First-principles data

Within SOGGA, In2Ga3N3Sb2 (space group R3m) is found to have a volume of 18 Å^3/atom.
Within Stillinger-Weber (force field), Cd2ZnSeTe2 (space group P3m1) is found to have a volume of 30 Å^3/atom.
MgZr3Ir2NiAl2 (space group Amm2) was studied in PET-OMat-S (machine-learned potential), where its volume equals 17 Å^3/atom.
Within rev-vdW-DF2, VNiSi (space group Imma) is found to have a volume of 12 Å^3/atom.
HfIrCu (space group Cmcm) was studied in PBEsol, where its volume equals 16 Å^3/atom.
Measurements on AlPO4 (P3221) find a volume of 12.88 Å³/atom (298 K, diffraction). Within B1WC, β-cristobalite aluminum phosphate is found to have a volume of 17 Å^3/atom.
Within MS2, hexagonal niobium diboride (+0.8% equibiaxial strain in (10-10)) is found to have a volume of 9 Å^3/atom.
Within vdW-DF3-opt1, MgNaN (space group Ama2) is found to have a volume of 17 Å^3/atom.
Li4CuNBrCl (space group Imm2) (-1% equibiaxial strain in (010)) was studied in PBEsol, where its volume equals 16 Å^3/atom.
Within PET-OMat-S (machine-learned potential), Mg2Zn3SSe4 (space group R3m) (+0.8% biaxial strain in the (10-10) plane) is found to have a volume of 24 Å^3/atom.
Hg3STeSe (space group Cc) was studied in HSE06, where its volume equals 30 Å^3/atom.
Within r2SCAN, SrIr5 (space group P6/mmm) is found to have a volume of 18 Å^3/atom.